DFT results

crystal  space group  system  expt.  method  volume [Å³ per atom]
Ni2W  Immm, #71  (001) biaxial strain, ε = +2%  -  SevenNet-0 (machine-learned potential)  13
Al4BP5  R3m, #160  -  -  HSE06  19
ordered In0.5Ga0.25Al0.25P  P3m1, #156  pressure: 2 GPa  -  r²SCAN+rVV10  22
ordered In0.6Al0.4P0.6As0.4  R3m, #160  -  -  BLYP  27
Ge2SSe3  Cm  -  -  rVV10  29
TaB  Cmcm  -  volume = 11.21 Å³/atom (diffraction)  PET-MAD-S 1.6 (machine-learned potential)  11
Fe2Si  P-3m1, #164  -  -  TM  10
Mg2Zn2S3Te  R3m  -0.75% biaxial strain in the (0001) plane  -  r2SCAN  23